Simulation summary

Calculations on CuIr3Zr2Si4 (space group P-4m2, #115) with optPBE-vdW yield an atomic volume of 16.0 Å^3/atom. Calculations on PtCd2Sr (space group Cmcm, #63) with PET-OMat-S (machine-learned potential) yield a lowest zone-center optical phonon frequency (negative if imaginary) of 49.88 cm⁻¹. With PBEsol, we obtain for delafossite CuLaO2 (ε_biax = -0.8% in the (10-10) plane) an atomic volume of 17.5 Å^3/atom. In the lab, unstrained CuLaO2 (R-3m) shows a volume of 18.10 Å³/atom (diffraction). With r2SCAN+D3(BJ), we obtain for ordered Ga0.875Al0.125Se (space group P3m1, #156) a harmonic mean of the directional hole effective masses of 0.372 m_0, a Hill shear modulus of 19.52 GPa, a VRH Young's modulus of 48.48 GPa, a C11 of 103.5 GPa and a C12 of 27.11 GPa. Calculations on GaAlPd5Ca (space group Cmmm, #65) with PBEsol yield a heat of formation of -0.73 eV atom⁻¹. Calculations on Zn3Ga3Si2TaO14 (space group P321, #150) (in the unit cell of Zn3Al3Si2TaO14) with PBEsol yield a conduction-band effective mass of 0.34 m_0. Calculations on Zn2MnSrBaAs2O2 (space group I4mm, #107) (ε_biax = -0.5% in the (001) plane) with MACE-MPA-0 (machine-learned potential) yield a strain-induced change in total energy of 0.417 meV atom⁻¹ and a direction-averaged in-plane stress σ_ip (positive for tension) of -0.716 GPa. Calculations on SrCd5 (space group F-43m) with MS-PBEl yield an atomic volume of 25.4 Å^3/atom. With HSE06, we obtain for ZnPtY2 (space group P4/mmm, #123) a K_0 of 85 GPa. With HSE06, we obtain for Ga5Sb3N7As (space group P3m1) a computed E_gap of 0.00 eV. Calculations on PbNa2I4 (space group Imma, #74) (Imma ordered phase, 62% dissimilar pairs) with r2SCAN yield an atomic volume of 38.6 Å^3/atom. With PET-OMAD-S (machine-learned potential), we obtain for Al4NP2Sb (space group Ima2, #46) a heat of formation of -0.39 eV atom⁻¹. With PET-MAD-S 1.6 (machine-learned potential), we obtain for CsTaBr3 (space group P63/mmc) an atomic volume of 31.3 Å^3/atom. Calculations on Co7Nb2 (space group C2/m, #12) with PET-OMat-S (machine-learned potential) yield an atomic volume of 12.0 Å^3/atom. Calculations on VTe (space group Cmcm) (+1.2% uniaxial strain along [100]) with WC yield a net spin moment of 0.00 μB/atom. Calculations on Cd5Hg3Se6Te2 (space group R3m) with Stillinger-Weber (force field) yield an atomic volume of 29.3 Å^3/atom.